Simulation summary

crystal & space group & system & method & theoretical E$_{gap}$ [eV] & measured \\
\hline
α-LiMgN & No. 216 & (110) face, film thickness 3.5 Å & HSE06 & 1.95 & bulk LiMgN (alloy, Fm-3m): band gap 3.2 eV (photoacoustic spectroscopy) \\
Zn$_2$InAl$_2$ intermetallic & No. 139 & (100) face, film thickness 9.9 Å & HSE06 & 0.00 & - \\
TaNi$_2$Al intermetallic & - & (110)-oriented film, about 13 Å thick, with iron in place of the outermost nickel & r2SCAN & 0.00 & - \\
Cd$_3$S$_4$Se$_2$Zn$_3$ & No. 5 & (100) face, film thickness 18.1 Å & EV93 & 2.10 & - \\
Co7Ni2 & P-31m & (11-20) surface, 8.5 Å film & r2SCAN & 0.00 & - \\
potassium nickel selenide KNi$_2$Se$_2$ & No. 139 & - & MS1 & 0.00 & band gap 0 eV (metallic, no gap) \\
lanthanum yttrium tin oxide La$_2$Y$_4$Sn$_3$O$_2$ & No. 139 & - & HSE06 & 0.00 & - \\
niobium platinum silicide NbPtSi & No. 62 & (110) face, film thickness 9.8 Å & HSE06 & 0.00 & - \\